First-principles data

formula  symmetry  observed  theory  remark  result
GeSi3C3Sn  P3m1  -  SCAN  -  density of states within about 0.2 eV of the Fermi level 0.140 states/eV per atom
CaBGeP  P4/nmm  -  GGA-PBEsol  doubtful  density of states within about 0.2 eV of the Fermi level 0.279 states/eV per atom
SnGe3S4  Pm  Ge0.75Sn0.25S (Pnma): band gap 1.4 eV (nanostructure, diffuse reflectance)  GGA-PBE  -  calculated band gap 0.97 eV
K2OsCl5Br  I4mm  -  r²SCAN  -  net magnetic moment 0.22 μB per atom